Computed values

At the r²SCAN level, Al2CS in P-3m1 shows a mean atomic volume of 15.9 Å3/atom.

According to r²SCAN, cobalt manganite in I4_1/amd has a mean atomic volume of 10.7 Å3/atom.

According to r²SCAN, Mg5Pb2 in Ibam has a mean atomic volume of 24.2 Å3/atom.

At the r²SCAN level, Zr5Rh2 in C2/c shows a mean atomic volume of 21.3 Å3/atom.

At the r²SCAN level, Ti2In2N in P6_3/mmc shows a mean atomic volume of 16.5 Å3/atom.

According to r²SCAN, Sr2ZnAl in R3m has a mean atomic volume of 35.8 Å3/atom.

At the r2SCAN+rVV10 level, shcherbinaite (vanadium(V) oxide) shows a mean atomic volume of 12.3 Å3/atom. As measured, it has a volume of 12.91 Å³/atom (diffraction).

At the HSE06 level, K2NiP2 in Cmcm shows a mean atomic volume of 24.8 Å3/atom. Experiment gives it a volume of 24.76 Å³/atom (diffraction).

At the r²SCAN level, Na4Au3Ga in I4/mcm shows a mean atomic volume of 21.8 Å3/atom.

At the HSEsol level, AgIn3Sb2Te2 in P-4m2 shows a mean atomic volume of 33.4 Å3/atom.

At the r²SCAN level, Ti3Mn in Fm-3m shows a mean atomic volume of 16.5 Å3/atom.

According to r2SCAN+rVV10, RbCaIBr2 in P4mm has a mean atomic volume of 39.4 Å3/atom.

According to HSE06, KMgBO3 in P2_13 has a mean atomic volume of 13.3 Å3/atom. Experiment gives it a volume of 13.30 Å³/atom (295 K, diffraction).

At the r²SCAN level, Nb3W5 in Im-3m shows a mean atomic volume of 16.5 Å3/atom.

At the r²SCAN level, Zr4BN in Cmmm shows a mean atomic volume of 17.4 Å3/atom.

According to r2SCAN+rVV10, Ti3Sn in Cmcm has a mean atomic volume of 17.9 Å3/atom.

At the r²SCAN level, IrAl2Si2 in C2/m shows a mean atomic volume of 15.5 Å3/atom.

According to r2SCAN+U, NiMnTiO4 in P4_322 has a mean atomic volume of 11.1 Å3/atom.

According to vdW-DF3-opt2, Zr2TaTe6 in C2/m has a mean atomic volume of 28.4 Å3/atom.

According to r2SCAN+rVV10, Ga2Si2O7 in P2_1/c has a mean atomic volume of 10.8 Å3/atom.

According to r2SCAN+U, MnPdSeO6 in P-31c has a mean atomic volume of 10.9 Å3/atom.

According to GGA-PBEsol, ZrCu4Ag in F-43m has a mean atomic volume of 13.6 Å3/atom.

At the r²SCAN level, Cr3GaN in P-4m2 shows a mean atomic volume of 12.5 Å3/atom.

At the r²SCAN level, NbW4 in R-3m shows a mean atomic volume of 16.2 Å3/atom.

At the r²SCAN level, HfGeO4 in I41/amd shows a mean atomic volume of 11.6 Å3/atom. In the lab, HfGeO4 (I41/a) shows a volume of 10.34 Å³/atom (diffraction).

According to r²SCAN, CuHg2Se3 in Imm2 has a mean atomic volume of 25.9 Å3/atom.

According to r²SCAN, HfV2O7 in Pa-3 has a mean atomic volume of 17.5 Å3/atom. Experimentally, HfV2O7 (Pa-3) has a volume of 16.77 Å³/atom (diffraction).

According to r²SCAN, In2ZrSe3 in P21/m has a mean atomic volume of 28.5 Å3/atom.

At the r²SCAN level, Ti2GaSi3 in Amm2 shows a mean atomic volume of 14.6 Å3/atom.

According to HSE06, AuSe2 in P2_1/c has a mean atomic volume of 29.4 Å3/atom.

At the r²SCAN level, NaPt2Se3 in P6_3mc shows a mean atomic volume of 22.9 Å3/atom.

According to r2SCAN+rVV10, Cs2CuNbTe4 in Fddd has a mean atomic volume of 38.8 Å3/atom.